Simulation summary

- W2O7 (R3, no. 146), (10-11) slab: r2SCAN meta-GGA (remark: may be polar) E_surf 0.63 J m-2
- Li13Zn4N7 (R-3m): r2SCAN meta-GGA bulk modulus B 78 GPa
- Os7ScHo2B2 (R3m, no. 160): r2SCAN meta-GGA bulk modulus B 252 GPa
- Be3SrO4 (P-62c, no. 190): DD-r2SCANH with spin-orbit coupling DD-r2SCANH minimum direct gap minus fundamental gap 0.00 eV
- TlDy15O23(O2) (P1), (11-1) surface: r2SCAN meta-GGA E_surf 1.04 J m-2
- galena (PbS) (Fm-3m): vdW-DF3-opt2 mass per unit volume 7.53 g/cm3, ΔE vs. competing phases -314 meV atom⁻¹ [lab value: density 7.6 g/cm³ (cubic, 298 K)]
- Hf8CN4 (R-3m): r2SCAN meta-GGA modulus of rigidity (G) 104 GPa, modulus of elasticity 267 GPa
- Cu12Cd6Sb2Si5Te11S12 (P1): r2SCANh magnetic moment per atom 0.00 μB per atom
- Ba3La4O9 (R3), (0001) surface: r2SCAN meta-GGA (remark: may be polar) E_surf 0.80 J m-2
- V2InCl6 (P2/m, no. 10): r2SCAN+rVV10 cell volume per atom 25.6 Å^3/atom
- V7RuAu8O32 (Cmm2, no. 35): r2SCAN+U+rVV10 cell volume per atom 12.7 Å^3/atom
- C14 Be2Fe: r2SCAN meta-GGA magnetic moment per atom 0.71 μB per atom [lab value: net moment 0.647 μB/atom (at 5 K, by magnetisation measurements)]
- Cs2B6H6 (Fm-3m, no. 225): HSE06 hybrid DFT calculated band-gap energy 5.20 eV
- Al2CdS4 (Pnma, no. 62): r2SCAN meta-GGA modulus of rigidity (G) 19 GPa, modulus of elasticity 50 GPa
- VCuO3 (C2/m, no. 12): r2SCAN meta-GGA calculated band-gap energy 0.77 eV
- Zr12Ge2N4PoTe (Pmm2, no. 25): r2SCAN meta-GGA magnetic moment per atom 0.00 μB per atom